Formula, Symmetry, System, Functional, Remark, Result, measured
LiCr4Ni3O12, Im-3, -, PBE+U, -, maximum local spin moment 2.670 μB, -
TaMo2, No. 139, -, DFT-LDA, -, V/N 15.7 Å^3/atom, -
Ti3TaSi4, Pmmm, -1.2% uniaxial strain along [001], MACE-MPA-0 (machine-learned potential), -, V/N 14.8 Å^3/atom, -
Nb3Fe3Ga2C2, No. 115, -, MACE-MPA-0 (machine-learned potential), -, B0 192 GPa, -
AuAgSn2, Pmma, -, DFT (PBEsol), -, V/N 22.5 Å^3/atom, -
Pb2TiSnO6, No. 25, +3.6% [010]/[001] shear strain, r2SCAN meta-GGA, -, calculated Eg (direct) 2.712 eV, -
NbP, No. 216, -, revPBE, -, V/N 22.1 Å^3/atom, -
goethite (HFeO2), No. 62, +1.5% [100] uniaxial strain, PBE0, -, calculated Eg (direct) 4.150 eV; maximum local spin moment 3.916 μB, "unstrained HFeO2 (Pnma): ordered moment 4.45 μB (powder, for Fe, neutron diffraction)"
V2O5, No. 12, -, PBE+D3(BJ), -, calculated Eg (direct) 1.532 eV, "V2O5 (Pmmn): smallest direct gap 2.3 eV (powder, diffuse reflectance)"
2H-SnS2, No. 164, (0001) in-plane biaxial strain of +1.6%, PBE+D3(BJ), -, total (electronic + ionic) dielectric constant 16.3, unstrained SnS2 (P-3m1): static permittivity 17.8 (in the basal plane)
ScZnAlO4, R3m, -, MACE-MPA-0 (machine-learned potential), -, formation energy from the elements -2.88 eV atom⁻¹, -
zinc-blende TiC, F-43m, -, RPBE, -, G_Hill 40.88 GPa; Hill-averaged Young's modulus 113.1 GPa; elastic stiffness c11 191.0 GPa; elastic stiffness c12 146.9 GPa; elastic stiffness c44 61.77 GPa, "TiC (Fm-3m): shear modulus 187 GPa (single-crystal shear modulus on the glide plane); TiC (rocksalt, Fm-3m): Young's modulus 430 GPa"
TlGeI3, No. 63, -, DFT-LDA, -, V/N 33.3 Å^3/atom, -
Hg4SSe3, No. 6, -, SevenNet-0 (machine-learned potential), -, formation energy from the elements -0.19 eV atom⁻¹, -
Ba2ZrTiO6, Fm-3m, -, r2SCAN meta-GGA, doubtful, orientationally averaged effective hole mass (harmonic average) 1.242 m0, -
KAlMo2O8, P-3m1, at 6 GPa, GW (G₀W₀@PBE), -, calculated energy band gap 6.39 eV, -